Simulation summary

According to r2SCAN, tetragonal CuLi2SbS4 in I-4 has an electron effective mass of 0.40 m_0. At the HSE06 level, kesterite SnMgCu2S4 shows a calculated bandgap energy of 1.51 eV. In experiments on SnMgCu2S4 (I-4), the band gap is 1.55 eV (film, optical absorption). According to PBEsol, tetragonal Ag2Mg2Ca in I4/mmm (+1% biaxial strain parallel to (100)) has a wavenumber of the lowest-lying optical phonon at the Brillouin zone centre (negative if imaginary) of 81.55 cm⁻¹. According to evGW0@r²SCAN, hexagonal AlScCO in P6_3mc has a calculated minimum direct band gap of 3.925 eV. At the r2SCAN level, cubic Cu4ZnNb in F-43m shows a bulk resistivity at room temperature of 46.9 μΩ-cm. At the BEEF-vdW level, orthorhombic ordered Mg0.25Cd0.75Se0.25Te0.75 in Amm2 shows a mh* (harmonic average over directions) of 0.232 m_0. According to PET-MAD-S 1.6 (machine-learned potential), orthorhombic InZnAg2 in Fmmm has a mean atomic volume of 17.9 Å³/atom. At the PBEsol+D3 level, rhombohedral InLiS2 in R-3m shows a wavenumber of the lowest-lying optical phonon at the Brillouin zone centre (negative if imaginary) of 157.5 cm⁻¹. According to BEEF-vdW, tetragonal RuCrTiTa in P4mm has a mean atomic volume of 14.9 Å³/atom. According to vdW-DF-cx, monoclinic ordered In0.25Ga0.75As0.25Sb0.75 in Cm (pressurized to 6 GPa) has an average DOS within approximately ±0.2 eV of the Fermi level of 0.365 states/eV per atom. At the r2SCAN level, rhombohedral B3Al2P4As in R3m (remark: without LO-TO splitting) shows a top zone-centre optical mode of 767 cm⁻¹. According to r2SCAN, monoclinic YLuLi2Se4 in P2/m (cell parameters taken from Li2LaYSe4) has a static relative permittivity of 36.7. At the PBEsol level, wurtzite ZnSe in P6_3mc shows a mean atomic volume of 22.3 Å³/atom. In the lab, ZnSe (P63mc) shows a volume of 22.39 Å³/atom (diffraction). According to rev-vdW-DF2, monoclinic AlCu2Ir in P2/m has an average DOS within approximately ±0.2 eV of the Fermi level of 0.365 states/eV per atom and an average Fermi velocity of 6.096 10⁵ m/s. At the MACE-MPA-0+D3(BJ) (machine-learned potential) level, monoclinic Te4O4SeS3 in Cm shows a bulk elastic modulus of 32 GPa. At the PBEsol level, tetragonal MoW4Nb3 in P4/mmm shows an elastic tensor component C33 of 440.5 GPa, an elastic tensor component C44 of 88.80 GPa, a Poisson's ratio (Voigt–Reuss–Hill average) of 0.323, a polycrystalline longitudinal elastic wave velocity vl of 5.336 km/s, a speed of sound (shear waves, polycrystal) of 2.729 km/s and a θD^el of 359.5 K.